At the GGA-PBE level, Al2PAs (P3m1) shows a mean atomic volume of 22.1 Å³ per atom.
At the PET-OMat-S (machine-learned potential) level, tetragonal NbZrSi2O8 (I-4m2, no. 119) (uniaxial strain ∥ [001]: +3.6%) shows a mean atomic volume of 11.2 Å³ per atom.
At the GGA-PBEsol level, RbSnBr3 (Pm-3m) (+1% biaxial strain in the (111) plane) shows a mean atomic volume of 38.5 Å³ per atom.
As measured, TiSe2 (P-3m1) at ambient pressure has a volume of 21.80 Å³/atom (diffraction). At the PBE+D3(BJ) level, 1T-titanium diselenide (P-3m1, no. 164) (pressure: 1 GPa) shows a mean atomic volume of 20.1 Å³ per atom.
At the GGA-PBE level, SnSiO4 (Cmmm) (-3% biaxial strain in the (001) plane) shows a mean atomic volume of 9.8 Å³ per atom.
According to r²SCAN, rhombohedral ordered Ta0.5Nb0.5C (R-3m, no. 166) has a mean atomic volume of 11.3 Å³ per atom.
At the GGA-PBEsol level, rhombohedral AuTlO2 (R-3m, no. 166) shows a mean atomic volume of 14.2 Å³ per atom.
According to PET-OMAD-S (machine-learned potential), Si5Ge7 (P3) has a mean atomic volume of 21.5 Å³ per atom.
According to GGA-PBE, cubic RuNi2Ga (Fm-3m, no. 225) has a mean atomic volume of 12.6 Å³ per atom.
At the PET-MAD-S 1.6 (machine-learned potential) level, orthorhombic GaAl2P2As (Imm2, no. 44) shows a mean atomic volume of 21.2 Å³ per atom.
According to MACE-MPA-0 (machine-learned potential), rhombohedral Ga2NP (R3m, no. 160) has a mean atomic volume of 16.2 Å³ per atom.
According to CHGNet 0.3.0 (machine-learned potential), cubic Ni3O4 (Fd-3m, no. 227) has a mean atomic volume of 10.3 Å³ per atom.
At the GGA-PBE level, Ba3Ca (P63/mmc) shows a mean atomic volume of 57.9 Å³ per atom.
According to r²SCAN, tetragonal Ti2CN (P4/mmm, no. 123) has a mean atomic volume of 9.8 Å³ per atom.
Experimentally, unstrained LaMn2Si2 (I4/mmm) has a volume of 18.03 Å³/atom (diffraction). At the PET-OMat-S (machine-learned potential) level, tetragonal LaMn2Si2 (I4/mmm, no. 139) ((001) plane strained biaxially by -3%) shows a mean atomic volume of 16.7 Å³ per atom.
At the GGA-PBEsol level, orthorhombic Sn2RuTaO6 (Pmm2, no. 25) shows a mean atomic volume of 12.8 Å³ per atom.
At the rev-vdW-DF2 level, orthorhombic TiW2 (Fmmm, no. 69) shows a mean atomic volume of 15.9 Å³ per atom.
At the MACE-MPA-0 (machine-learned potential) level, rhombohedral Ca2TiSnO6 (R3m, no. 160) shows a mean atomic volume of 12.7 Å³ per atom.
According to PBE+D3(BJ), trigonal Au8TeS3Se4 (P3m1, no. 156) has a mean atomic volume of 24.0 Å³ per atom.
According to PET-MAD-S 1.6 (machine-learned potential), trigonal Mo2Co2NiSi4 (P3m1, no. 156) ((0001) plane strained biaxially by +3%) has a mean atomic volume of 14.1 Å³ per atom.
In the lab, MgS (Fm-3m) shows a volume of 17.61 Å³/atom (diffraction). According to SCAN, B1 magnesium sulfide has a mean atomic volume of 17.4 Å³ per atom.
According to GGA-PBE, AlB4Sb5 (R3m) has a mean atomic volume of 20.4 Å³ per atom.
In experiments on MgTi2O5 (Cmcm) at ambient pressure, the volume is 11.37 Å³/atom (diffraction). According to rigid-ion Morse (force field), karrooite (MgTi2O5) (Cmcm) (at 5 GPa) has a mean atomic volume of 11.3 Å³ per atom.
At the GGA-PBE level, CuAu-I ordered In0.5Ga0.5As shows a mean atomic volume of 26.6 Å³ per atom.
According to GGA-PBEsol, trigonal ordered In0.5Ga0.5Sb (P3m1, no. 156) (pressure: 1.5 GPa) has a mean atomic volume of 30.6 Å³ per atom.
At the vdW-DF-cx level, orthorhombic SbB2N3 (Fmm2, no. 42) shows a mean atomic volume of 11.2 Å³ per atom.
According to r²SCAN, rhombohedral Li2GeMoO6 (R-3, no. 148) (pressure: 4 GPa) has a mean atomic volume of 9.3 Å³ per atom.
As measured, SrF2 (Fm-3m) has a volume of 16.26 Å³/atom (diffraction). According to CHGNet 0.3.0 (machine-learned potential), cubic strontium fluoride (Fm-3m, no. 225) has a mean atomic volume of 16.8 Å³ per atom.
According to optB88-vdW, Ge4S3Se5 (C2) (-2% biaxial strain in the (001) plane) has a mean atomic volume of 25.5 Å³ per atom.
At the GGA-PBE level, rhombohedral GaBP2 (R3m, no. 160) (uniaxial strain ∥ [0001]: +0.5%) shows a mean atomic volume of 16.1 Å³ per atom.
According to RPBE, zinc-blende aluminum phosphide (F-43m, no. 216) has a mean atomic volume of 21.2 Å³ per atom.
According to GGA-PBEsol, cubic ordered Ta3Ge0.5Si0.5 (Pm-3, no. 200) has a mean atomic volume of 16.5 Å³ per atom.